First-principles data

We ran GFN1-xTB (tight binding) on ordered GaSb0.25As0.75 (#215) (under uniaxial strain of -1.5% in the [110] direction) and found that its V/N is 25.2 Å^3/atom.

When ScAuSe2 (#156) is calculated with PET-MAD-S 1.6 (machine-learned potential), the V/N is 26.1 Å^3/atom.

We ran rigid-ion Morse (force field) on ZrSi3O8 (#115) (external pressure of 12 GPa) and found that its V/N is 10.0 Å^3/atom.

When Co3ZrB2 (#191) is calculated with MACE-MPA-0 (machine-learned potential), the V/N is 10.3 Å^3/atom. As measured, it has a volume of 10.39 Å³/atom (diffraction).

We ran PET-MAD-S 1.6 (machine-learned potential) on AlIn3SbN3 (#25) and found that its V/N is 17.9 Å^3/atom.

We ran DFT-PBE on HgZnSeTe (#156) and found that its V/N is 30.1 Å^3/atom.

When ordered W0.5Mo0.5S2 (#164) is calculated with rev-vdW-DF2, the V/N is 17.9 Å^3/atom.

When body-centered cubic Na is calculated with optB88-vdW, the V/N is 36.3 Å^3/atom. In the lab, Na (Im-3m) shows a volume of 37.98 Å³/atom (78 K, diffraction).